tetragonal sodium tetraselenophosphate(100) surface in P-421c, tetragonal, 11.1 Å film / MS2 / electron affinity χ: 3.69 eV
Ba2Te3 in I41md, (110) surface, 9.4 Å film / optB88-vdW / electron affinity χ: 3.65 eV
cubic zinc oxide(110) surface in F-43m, cubic, 9.7 Å film / r2SCAN / electron affinity χ: 4.56 eV [observed: ZnO (P63mc): electron affinity = 4.42 eV (photoemission ionisation energy minus band gap)]
6H-cadmium iodide in P-3m1, trigonal, nanosheet, 1 layer / HSE06 / electron affinity χ: 3.52 eV
InGa4AlN6 in Cm, (010) surface, 4.9 Å film / PBE0@PBE / electron affinity χ: 3.78 eV
orthorhombic GaAlN2(100) surface in Pmn21, orthorhombic, 9.5 Å film / PBEsol+D3 / electron affinity χ: 3.59 eV
Mg2ZnCl6, substitutional S on the Cl site (next to 1 Mg and 2 Zn) in a sheet, 1 in 18 / HSE06@PBE (remark: doubtful) / electron affinity χ: 6.42 eV
α-quartz SiO2 in P3221, (0001) surface, 10.9 Å film / PBEsol / electron affinity χ: 4.62 eV [observed: SiO2 (amorphous): electron affinity = 0.9 eV (300 K, approximate)]